Simulation summary

monoclinic Na₂BaNpBr₈ [P2/m] by r2SCAN+rVV10 -> V/N 35.0 Å³ per atom
triclinic K₄Na₂Pd(HIO₆)₂·8H₂O [P1̄] by DFT-r2SCAN -> V/N 10.8 Å³ per atom [observed: volume 10.75 Å³/atom (diffraction)]
monoclinic Ba₂CuRhO₆ [C2/m] by DFT-r2SCAN -> V/N 13.4 Å³ per atom
rhombohedral Ba₈SbAs₃Br₄ [R3̄m] by r2SCAN+rVV10 -> V/N 39.0 Å³ per atom
Sr2Rh5Sn4 [Fmmm] by DFT-r2SCAN -> V/N 22.0 Å³ per atom
Eu2Os3B5 [C2] by DFT-r2SCAN -> V/N 14.3 Å³ per atom [observed: volume 14.34 Å³/atom (diffraction)]
rhombohedral MoGa₁₂Al₆ [R3̄] by DFT-r2SCAN -> V/N 17.7 Å³ per atom
tetragonal La₂IrAl₈ [P4/mmm] by DFT-r2SCAN -> V/N 20.3 Å³ per atom
monoclinic RbMg(CO₃)₂ [C2/c] by DFT-r2SCAN -> V/N 13.3 Å³ per atom
monoclinic Pd₃Au₂ [P2₁/m] by DFT-r2SCAN -> V/N 16.0 Å³ per atom
monoclinic KVP₄O₁₂ [C2/m] by r2SCAN+U -> V/N 14.8 Å³ per atom
monoclinic Ba₂RhAu [P2₁/m] by DFT-r2SCAN -> V/N 30.7 Å³ per atom